First-principles data

formula	symmetry	case	functional	remark	result	experiment
triclinic C17H22B10	P-1	at 4 GPa	r2SCAN+D4	doubtful: the cell isn't fully relaxed	volume 7.6 Å³ per atom	C17H22B10 (P-1) at ambient pressure: volume = 9.63 Å³/atom (293 K, diffraction)
tetragonal Nb5Cu2	I4/mmm	-	MACE-MPA-0 (machine-learned potential)	without LO-TO splitting	highest zone-center phonon 205 cm⁻¹	-
chalcopyrite MgSiN2	-	+1.2% equibiaxial strain in (001)	PBEsol	-	energy relative to the unstrained cell 1.426 meV/atom; mean in-plane stress, positive in tension 1.815 GPa	-
rhombohedral PbSnO3	R-3	-	r2SCAN	-	calculated smallest direct gap 3.704 eV	PbSnO3 (Fd-3m): band gap = 2.8 eV (powder, UV-vis diffuse reflectance)
rhombohedral TcF6	R-3	at 1 GPa	r2SCAN+D3(BJ)	-	density of states within about 0.2 eV of the Fermi level 1.685 states/eV per atom	-
C20H8Cl4N2	P21/c	-	HISS	-	calculated smallest direct gap 1.071 eV	-
rhombohedral Pb3Zn2STe4	R3m	-	optPBE-vdW	-	formation energy -0.36 eV per atom	-
La4Zn4Al3In	Pm	-	N12	-	density of states within about 0.4 eV of the Fermi level 0.684 states/eV per atom	-
cubic Pd7Sn	Fm-3m	-	OFR2	-	density of states within about 0.2 eV of the Fermi level 1.171 states/eV per atom	-
Mn3Pt12Cu	P4/mmm	-	HSE06	-	density of states within about 0.4 eV of the Fermi level 0.543 states/eV per atom; spin polarisation near the Fermi level 0.65 %; largest spin moment on one atom 4.353 μB	-
monoclinic VRe	P2_1/m	+1.5% [010]/[100] shear strain	PBEsol	-	calculated band gap 0.00 eV	-
triclinic HgZn2Cd2STe4	P1	-	PBEsol	-	volume 29.4 Å³ per atom	-